{"compound": "ZrTi2Cu", "space_group": "P4/mmm", "method": "r²SCAN", "ρph(300 K) in the ab plane [uOhm cm]": 57.14, "ρph(300 K) along c [uOhm cm]": 136.7, "electron-phonon mass enhancement parameter λ": 0.474, "mean free path of electrons at room temperature [nm]": 2.726}
{"compound": "Zr3RhAl3Sn2", "space_group": "P-62m", "method": "PBEsol", "remark": "doubtful", "ρph(300 K) in the ab plane [uOhm cm]": 232.2, "ρph(300 K) along c [uOhm cm]": 477.1, "electron-phonon mass enhancement parameter λ": 3.732, "mean free path of electrons at room temperature [nm]": 1.017}
{"compound": "WCu2", "space_group": "P6/mmm", "method": "PBEsol", "ρph(300 K) in the ab plane [uOhm cm]": 34.70, "ρph(300 K) along c [uOhm cm]": 17.31, "electron-phonon mass enhancement parameter λ": 0.451, "mean free path of electrons at room temperature [nm]": 4.293}
{"compound": "ScRh2Ni", "space_group": "P4/mmm", "method": "r²SCAN", "ρph(300 K) in the ab plane [uOhm cm]": 16.48, "ρph(300 K) along c [uOhm cm]": 15.41, "electron-phonon mass enhancement parameter λ": 0.398, "mean free path of electrons at room temperature [nm]": 4.963}
{"compound": "TaZrWMo", "space_group": "P4mm", "method": "r²SCAN", "ρph(300 K) in the ab plane [uOhm cm]": 16.42, "ρph(300 K) along c [uOhm cm]": 18.94, "electron-phonon mass enhancement parameter λ": 0.875, "mean free path of electrons at room temperature [nm]": 3.855}
{"compound": "Ta4ZrVN6", "space_group": "P-6", "method": "r²SCAN", "ρph(300 K) in the ab plane [uOhm cm]": 26.66, "ρph(300 K) along c [uOhm cm]": 21.99, "electron-phonon mass enhancement parameter λ": 0.281, "mean free path of electrons at room temperature [nm]": 12.03}
{"compound": "SrTiPd2Al", "space_group": "I-4m2", "system": "on the lattice of SrScPd2Al", "method": "r²SCAN", "ρph(300 K) in the ab plane [uOhm cm]": 86.73, "ρph(300 K) along c [uOhm cm]": 277.3, "electron-phonon mass enhancement parameter λ": 0.698, "mean free path of electrons at room temperature [nm]": 1.642}
{"compound": "Ru4RhAg", "space_group": "P-6m2", "method": "r²SCAN", "ρph(300 K) in the ab plane [uOhm cm]": 12.50, "ρph(300 K) along c [uOhm cm]": 25.67, "electron-phonon mass enhancement parameter λ": 0.461, "mean free path of electrons at room temperature [nm]": 5.074}
{"compound": "ScIr2Ga4", "space_group": "R-3m", "method": "r²SCAN", "ρph(300 K) in the ab plane [uOhm cm]": 17.20, "ρph(300 K) along c [uOhm cm]": 46.05, "electron-phonon mass enhancement parameter λ": 0.630, "mean free path of electrons at room temperature [nm]": 5.513}
{"compound": "LaNi2P2", "space_group": "I4/mmm", "method": "r²SCAN", "ρph(300 K) in the ab plane [uOhm cm]": 39.11, "ρph(300 K) along c [uOhm cm]": 24.67, "electron-phonon mass enhancement parameter λ": 0.451, "mean free path of electrons at room temperature [nm]": 5.630, "measured": "resistivity 152 μΩ cm (polycrystal, 300 K, four-probe ac)"}
{"compound": "Ba2CuSi", "space_group": "R3m", "method": "r²SCAN", "ρph(300 K) in the ab plane [uOhm cm]": 41.66, "ρph(300 K) along c [uOhm cm]": 110.4, "electron-phonon mass enhancement parameter λ": 0.346, "mean free path of electrons at room temperature [nm]": 8.320}
{"compound": "In2NAs", "space_group": "P-4m2", "system": "-2.4% biaxial strain in the (001) plane", "method": "PBEsol", "remark": "doubtful", "ρph(300 K) in the ab plane [uOhm cm]": 132.9, "ρph(300 K) along c [uOhm cm]": 209.9, "electron-phonon mass enhancement parameter λ": 0.555, "mean free path of electrons at room temperature [nm]": 5.930}